Calculated properties

| Crystal | Symmetry | System | Functional | Remark | Result | observed |
|---|---|---|---|---|---|---|
| AlGa4As5 | R3m | - | GFN1-xTB (tight binding) | - | bulk modulus 57 GPa | - |
| SrMgAgN | F-43m | - | PBE | - | energy of formation 0.33 eV per atom | - |
| NaSbTe₂ | No. 166 | - | PBE | - | energy of formation -0.46 eV per atom | - |
| Pb5S2Se3 | R-3m | - | PBE | - | volume 28.8 Å³ per atom | - |
| Pt₅Ni₃Ge₂Si₆ | No. 6 | - | r2SCAN | - | density of states within about 0.4 eV of the Fermi level 0.253 states/eV per atom | - |
| SbTaCl₈ | No. 65 | at 1 GPa | PET-OMat-S+D3(BJ) (machine-learned potential) | - | volume 25.6 Å³ per atom | - |
| lithium zinc antimonide | No. 186 | - | AM05+U | - | mean electron mass 0.31 electron masses | - |
| carbon | No. 206 | biaxially strained by -2.4% in the (110) plane | PBE0@PBE | - | calculated band gap 4.10 eV | unstrained C (phase not stated): band gap = 5.5 eV (293 K, insulating carbon) |
| In2GaAlP4 | Cm | - | GW (G₀W₀@PBEsol) | - | calculated band gap 1.93 eV | Al0.25Ga0.25In0.5P (alloy, F-43m): band gap = 2.25 eV (disordered alloy, at direct-indirect crossover composition) |
| BeZnS2 | P3m1 | - | AM05 | - | hole mass (harmonic mean over directions) 0.552 m_e | - |
| BaSr2Zr3O9 | P4/mmm | - | PBE | doubtful: it includes the strain energy of another functional's geometry | energy of formation -3.25 eV per atom | - |
| LuFe₂O₄ | No. 12 | biaxially strained by +2% in the (001) plane | PW91 | - | net moment 0.00 μB per atom | unstrained LuFe2O4 (charge-ordered layered rhombohedral-derived, R-3m): saturation moment per atom = 0.4143 μB (magnetisation) |
| Bi₃SbTe₆ | - | sheet | HSE06 | - | calculated smallest direct gap 1.546 eV | - |
| silicon monophosphide | - | sheet, +2% equibiaxial in-plane strain | PBEsol | - | electron affinity 4.13 eV | - |
| MgCdSn₂Se₄ | No. 65 | +1.6% uniaxial deformation along [001] | PBEsol | - | density of states within about 0.2 eV of the Fermi level 0.152 states/eV per atom | - |
| ZrHfCN | No. 8 | biaxially strained by +1% in the (010) plane | PBE | - | calculated band gap 0.00 eV | - |
| GeMn₂O₄ | No. 227 | - | PBE | not the ground state | energy of formation -1.44 eV per atom | - |
| Cu₆AlSn | No. 25 | - | PBEsol | - | longest distance from Sn to its first shell of neighbours 2.689 Å | - |
| SrReH₉ | No. 194 | - | PET-OMat-S+D3(BJ) (machine-learned potential) | - | lowest optical phonon at the zone centre (negative if imaginary) 61.93 cm⁻¹ | - |
| yttrium orthoniobate | No. 4 | - | HSE06 | - | calculated band gap 4.01 eV | YNbO4 (monoclinic fergusonite, C2/c): band gap = 4.55 eV (powder, UV-vis diffuse reflectance) |
| ZrAg₅Sn₂ | No. 25 | - | PET-OMAD-S (machine-learned potential) | doubtful: it relaxed to a cell whose proportions differ from the given one's by over 8% | energy of formation -0.10 eV per atom | - |
| ReMoSe₄ | - | sheet | r2SCAN | - | density of states within about 0.2 eV of the Fermi level 0.504 states/eV per atom | - |
| TiMoSi₄ | No. 22 | - | r2SCAN | doubtful: it includes the strain energy of another functional's geometry | energy of formation -0.46 eV per atom | - |
| HfZrSe₄ | - | sheet, +3% equibiaxial in-plane strain | PBE | - | electron affinity 5.02 eV | - |